Computed values

- KMnVO4 (P-3): r2SCAN+U volume 16 Å³/atom; vs measured: KMnVO4 (P21/c): volume 14.10 Å³/atom (293 K, diffraction)
- Fe4Co3Si (Im-3m): r²SCAN net moment 2.0 μB/atom
- ScRhPdSb (F-43m): r²SCAN energy of formation -0.8 eV/atom
- ZrVGe (P4/nmm): r²SCAN shear modulus 85 GPa, Young's modulus 216 GPa
- Eu2HF4 (R-3m): r²SCAN largest atomic moment 6.80 μB, magnetisation 1.63 T, lead of parallel spins over the best other order 1 meV per magnetic atom
- BaGa2H2 (P-3m1): HSE06 calculated band gap 0.0 eV
- FeTcO3 (Cc): r2SCAN+U+rVV10 net moment 0.0 μB/atom
- Sb2O3 (diantimony trioxide) (R-3m): PBE volume 21 Å³/atom; vs measured: Sb2O3 (Fd-3m): volume 17.34 Å³/atom (diffraction)